HSE03 run on TiSnO4 (Pnc2), under uniaxial strain of -0.8% in the [010] direction finished: calculated band gap = 4.2 eV
optB88-vdW run on Hf2NbMoC4 (R3m) finished: calculated band gap = 0.0 eV
HSE06@PBE run on WSSe (P-6m2), 7% unlike-species pairs, P-6m2 ordering finished: calculated band gap = 0.9 eV; vs experiment: WSSe (P3m1): optical gap 1.89 eV (film, 1 layer, 4 K, reflectance contrast and photoluminescence)
PBEsol0 run on ScNbZr2F6 (Amm2), at a pressure of 1.5 GPa finished: calculated band gap = 0.0 eV